{"compound": "Ir6Ru3Ni2", "space_group": "P-1, #2", "method": "DFT (r2SCAN)", "electric field gradient (EFG) Vzz at nickel nuclei [×10²¹ V/m²]": 1.35, "EFG asymmetry parameter η at the Ni site": 0.61, "unsigned quadrupole coupling constant (QCC) of Ni [MHz]": 5.28, "frequency of the uppermost Ni NQR line [MHz]": 2.80}
{"compound": "CrMg2F6", "space_group": "P4_2/mnm, #136", "method": "r2SCAN+U", "electric field gradient (EFG) Vzz at magnesium nuclei [×10²¹ V/m²]": -1.05, "EFG asymmetry parameter η at the Mg site": 0.93, "unsigned quadrupole coupling constant (QCC) of Mg [MHz]": 5.04, "frequency of the uppermost Mg NQR line [MHz]": 1.35, "electric field gradient (EFG) Vzz at chromium nuclei [×10²¹ V/m²]": 11.6, "EFG asymmetry parameter η at the Cr site": 0.16}
{"compound": "In2Se5", "space_group": "I4/m, #87", "method": "r2SCAN+rVV10", "electric field gradient (EFG) Vzz at indium nuclei [×10²¹ V/m²]": -5.69, "EFG asymmetry parameter η at the In site": 0.00, "unsigned quadrupole coupling constant (QCC) of In [MHz]": 106, "frequency of the uppermost In NQR line [MHz]": 17.7}
{"compound": "V3OF11", "space_group": "P2_1, #4", "method": "r2SCAN+U+rVV10", "electric field gradient (EFG) Vzz at oxygen nuclei [×10²¹ V/m²]": -3.89, "EFG asymmetry parameter η at the O site": 0.47, "unsigned quadrupole coupling constant (QCC) of O [MHz]": 2.41, "frequency of the uppermost O NQR line [MHz]": 0.695}
{"compound": "BaSnO3", "space_group": "R-3", "method": "DFT (r2SCAN)", "electric field gradient (EFG) Vzz at oxygen nuclei [×10²¹ V/m²]": 5.75, "EFG asymmetry parameter η at the O site": 0.81, "unsigned quadrupole coupling constant (QCC) of O [MHz]": 3.56, "frequency of the uppermost O NQR line [MHz]": 0.970, "measured": "BaSnO3 (Pm-3m): quadrupole coupling = 6.1 MHz (for O, for ¹⁷O, by nuclear magnetic resonance)"}
{"compound": "Ni4NbZr4P4", "space_group": "I4/m, #87", "method": "DFT (r2SCAN)", "electric field gradient (EFG) Vzz at zirconium nuclei [×10²¹ V/m²]": -4.12, "EFG asymmetry parameter η at the Zr site": 0.28, "unsigned quadrupole coupling constant (QCC) of Zr [MHz]": 17.5, "frequency of the uppermost Zr NQR line [MHz]": 5.17, "electric field gradient (EFG) Vzz at niobium nuclei [×10²¹ V/m²]": -5.14, "EFG asymmetry parameter η at the Nb site": 0.00}
{"compound": "CrAuBaTe3", "space_group": "P2_1/m, #11", "method": "r2SCAN+rVV10", "electric field gradient (EFG) Vzz at barium nuclei [×10²¹ V/m²]": 3.80, "EFG asymmetry parameter η at the Ba site": 0.51, "unsigned quadrupole coupling constant (QCC) of Ba [MHz]": 21.7, "frequency of the uppermost Ba NQR line [MHz]": 11.3, "electric field gradient (EFG) Vzz at chromium nuclei [×10²¹ V/m²]": -0.99, "EFG asymmetry parameter η at the Cr site": 0.59}
{"compound": "V6MgO5F19", "space_group": "P1, #1", "method": "r2SCAN+U+rVV10", "electric field gradient (EFG) Vzz at magnesium nuclei [×10²¹ V/m²]": 0.73, "EFG asymmetry parameter η at the Mg site": 0.58, "unsigned quadrupole coupling constant (QCC) of Mg [MHz]": 3.51, "frequency of the uppermost Mg NQR line [MHz]": 0.997}
{"compound": "In6ZrSc", "space_group": "P4/mmm, #123", "method": "DFT (r2SCAN)", "electric field gradient (EFG) Vzz at scandium nuclei [×10²¹ V/m²]": 0.46, "EFG asymmetry parameter η at the Sc site": 0.00, "unsigned quadrupole coupling constant (QCC) of Sc [MHz]": 2.46, "frequency of the uppermost Sc NQR line [MHz]": 0.527, "electric field gradient (EFG) Vzz at zirconium nuclei [×10²¹ V/m²]": -1.05, "EFG asymmetry parameter η at the Zr site": 0.00}
{"compound": "MnMgBi2S4Br2", "space_group": "C2/m, #12", "method": "DFT (r2SCAN)", "electric field gradient (EFG) Vzz at bismuth nuclei [×10²¹ V/m²]": -31.3, "EFG asymmetry parameter η at the Bi site": 0.20, "unsigned quadrupole coupling constant (QCC) of Bi [MHz]": 320, "frequency of the uppermost Bi NQR line [MHz]": 53.1, "electric field gradient (EFG) Vzz at magnesium nuclei [×10²¹ V/m²]": -0.41, "EFG asymmetry parameter η at the Mg site": 0.84}
{"compound": "Fe2Mg3Si3O12 garnet", "method": "r2SCAN+U", "electric field gradient (EFG) Vzz at silicon nuclei [×10²¹ V/m²]": -2.08, "EFG asymmetry parameter η at the Si site": 0.00, "electric field gradient (EFG) Vzz at oxygen nuclei [×10²¹ V/m²]": 5.36, "EFG asymmetry parameter η at the O site": 0.44, "unsigned quadrupole coupling constant (QCC) of O [MHz]": 3.32, "frequency of the uppermost O NQR line [MHz]": 0.961}
{"compound": "OsK2Rb2O4", "space_group": "C2/m, #12", "method": "DFT (r2SCAN)", "electric field gradient (EFG) Vzz at rubidium nuclei [×10²¹ V/m²]": 9.02, "EFG asymmetry parameter η at the Rb site": 0.32, "unsigned quadrupole coupling constant (QCC) of Rb [MHz]": 29.1, "frequency of the uppermost Rb NQR line [MHz]": 14.8, "electric field gradient (EFG) Vzz at potassium nuclei [×10²¹ V/m²]": 3.47, "EFG asymmetry parameter η at the K site": 0.69}
{"compound": "Zn9Ni4Zr11", "space_group": "Cmmm, #65", "method": "DFT (r2SCAN)", "electric field gradient (EFG) Vzz at nickel nuclei [×10²¹ V/m²]": 5.23, "EFG asymmetry parameter η at the Ni site": 0.63, "unsigned quadrupole coupling constant (QCC) of Ni [MHz]": 20.5, "frequency of the uppermost Ni NQR line [MHz]": 10.9}
{"compound": "Ce2Sb", "space_group": "I4/mmm, #139", "method": "r2SCAN+rVV10", "electric field gradient (EFG) Vzz at antimony nuclei [×10²¹ V/m²]": 2.00, "EFG asymmetry parameter η at the Sb site": 0.00, "unsigned quadrupole coupling constant (QCC) of Sb [MHz]": 26.3, "frequency of the uppermost Sb NQR line [MHz]": 7.89}
{"compound": "InZr6Sb2", "space_group": "P-62m, #189", "method": "DFT (r2SCAN)", "electric field gradient (EFG) Vzz at indium nuclei [×10²¹ V/m²]": -8.03, "EFG asymmetry parameter η at the In site": 0.00, "unsigned quadrupole coupling constant (QCC) of In [MHz]": 150, "frequency of the uppermost In NQR line [MHz]": 25.0, "electric field gradient (EFG) Vzz at antimony nuclei [×10²¹ V/m²]": 5.38, "EFG asymmetry parameter η at the Sb site": 0.00}
{"compound": "Ga2VNb", "space_group": "P4/mmm, #123", "method": "DFT (r2SCAN)", "electric field gradient (EFG) Vzz at niobium nuclei [×10²¹ V/m²]": 5.45, "EFG asymmetry parameter η at the Nb site": 0.00, "unsigned quadrupole coupling constant (QCC) of Nb [MHz]": 42.2, "frequency of the uppermost Nb NQR line [MHz]": 7.03, "electric field gradient (EFG) Vzz at vanadium nuclei [×10²¹ V/m²]": 2.98, "EFG asymmetry parameter η at the V site": 0.00}